First-principles data

## orthorhombic Ti₃In₅ (Cmmm)
MACE-MPA-0 (machine-learned potential) results
shear modulus (Hill average): 34.26 GPa
Young's modulus (Hill average): 89.73 GPa
Poisson's ratio (Hill average): 0.310
longitudinal speed of sound in a polycrystal: 4.107 km/s
transverse speed of sound in a polycrystal: 2.157 km/s
elastic Debye temperature: 263.6 K

## monoclinic Mn₃Cu₅ (P2/m)
MACE-MPA-0 (machine-learned potential) results
shear modulus (Hill average): 47.85 GPa
Young's modulus (Hill average): 126.4 GPa
highest zone-centre vibration of the computed cell: 231.0 cm⁻¹
Poisson's ratio (Hill average): 0.320
longitudinal speed of sound in a polycrystal: 4.834 km/s
transverse speed of sound in a polycrystal: 2.485 km/s

## rhombohedral YAlO₃ (R3̄c)
MACE-MPA-0 (machine-learned potential) results
shear modulus (Hill average): 101.7 GPa
Young's modulus (Hill average): 259.5 GPa
Poisson's ratio (Hill average): 0.276
longitudinal speed of sound in a polycrystal: 7.913 km/s
transverse speed of sound in a polycrystal: 4.404 km/s
elastic Debye temperature: 669.4 K
experiment: YAlO3 (Pnma): longitudinal speed of sound = 8.13 km/s (at room temperature, from the elastic moduli and density); YAlO3 (perovskite structure, Pnma): transverse speed of sound = 4.57 km/s (polycrystal)

## trigonal Ga₃PAs₂ (P3̄m1)
GFN1-xTB (tight binding) results
shear modulus (Hill average): 27.57 GPa
Young's modulus (Hill average): 73.42 GPa
elastic constant C11: 105.8 GPa
elastic constant C12: 51.98 GPa
elastic constant C13: 59.11 GPa
elastic constant C33: 102.3 GPa